{"formula": "Fe4Ti3V", "sg": "#123", "xc": "r2SCAN", "remark": "metallic, and in good metals electrons carry most of the heat", "K/G": 1.47, "vl [km/s]": 5.65, "transverse wave speed cT [km/s]": 3.38, "Debye-averaged speed of sound [km/s]": 3.74, "Debye temperature (ΘD) [K]": 469, "minimum lattice thermal conductivity [W/m·K]": 1.2}
{"formula": "C12H12Cl2CuN4O10", "sg": "#2", "xc": "r²SCAN+rVV10", "K/G": 3.00, "vl [km/s]": 3.50, "transverse wave speed cT [km/s]": 1.68, "Debye-averaged speed of sound [km/s]": 1.89, "Debye temperature (ΘD) [K]": 259, "minimum lattice thermal conductivity [W/m·K]": 0.81}
{"formula": "NbFe4Al3", "sg": "P4/mmm", "xc": "r2SCAN", "remark": "metallic, and in good metals electrons carry most of the heat", "K/G": 1.96, "vl [km/s]": 5.94, "transverse wave speed cT [km/s]": 3.28, "Debye-averaged speed of sound [km/s]": 3.65, "Debye temperature (ΘD) [K]": 463, "minimum lattice thermal conductivity [W/m·K]": 1.3}
{"formula": "FeMn2Ni9", "sg": "#123", "xc": "r2SCAN", "remark": "metallic, and in good metals electrons carry most of the heat", "K/G": 1.90, "vl [km/s]": 6.22, "transverse wave speed cT [km/s]": 3.46, "Debye-averaged speed of sound [km/s]": 3.85, "Debye temperature (ΘD) [K]": 515, "minimum lattice thermal conductivity [W/m·K]": 1.5}
{"formula": "Fe4Ge2Yb", "sg": "#136", "xc": "r2SCAN", "remark": "metallic, and in good metals electrons carry most of the heat", "K/G": 2.41, "vl [km/s]": 4.53, "transverse wave speed cT [km/s]": 2.34, "Debye-averaged speed of sound [km/s]": 2.62, "Debye temperature (ΘD) [K]": 315, "minimum lattice thermal conductivity [W/m·K]": 0.84}
{"formula": "Rb2LiGaF6", "sg": "R-3m", "xc": "r2SCAN", "K/G": 1.77, "vl [km/s]": 4.37, "transverse wave speed cT [km/s]": 2.48, "Debye-averaged speed of sound [km/s]": 2.75, "Debye temperature (ΘD) [K]": 340, "minimum lattice thermal conductivity [W/m·K]": 0.89}
{"formula": "AuMo4Nb5", "sg": "#123", "xc": "r2SCAN", "remark": "metallic, and in good metals electrons carry most of the heat", "K/G": 3.48, "vl [km/s]": 5.36, "transverse wave speed cT [km/s]": 2.44, "Debye-averaged speed of sound [km/s]": 2.75, "Debye temperature (ΘD) [K]": 319, "minimum lattice thermal conductivity [W/m·K]": 0.86}
{"formula": "ytterbium", "sg": "#225", "xc": "r2SCAN", "remark": "metallic, and in good metals electrons carry most of the heat", "K/G": 1.84, "vl [km/s]": 2.10, "transverse wave speed cT [km/s]": 1.18, "Debye-averaged speed of sound [km/s]": 1.31, "Debye temperature (ΘD) [K]": 119, "minimum lattice thermal conductivity [W/m·K]": 0.23, "expt.": "longitudinal speed of sound 1.94 km/s, transverse speed of sound 1.193 km/s (293 K), Debye temperature 118 K (0 K, calorimetric)"}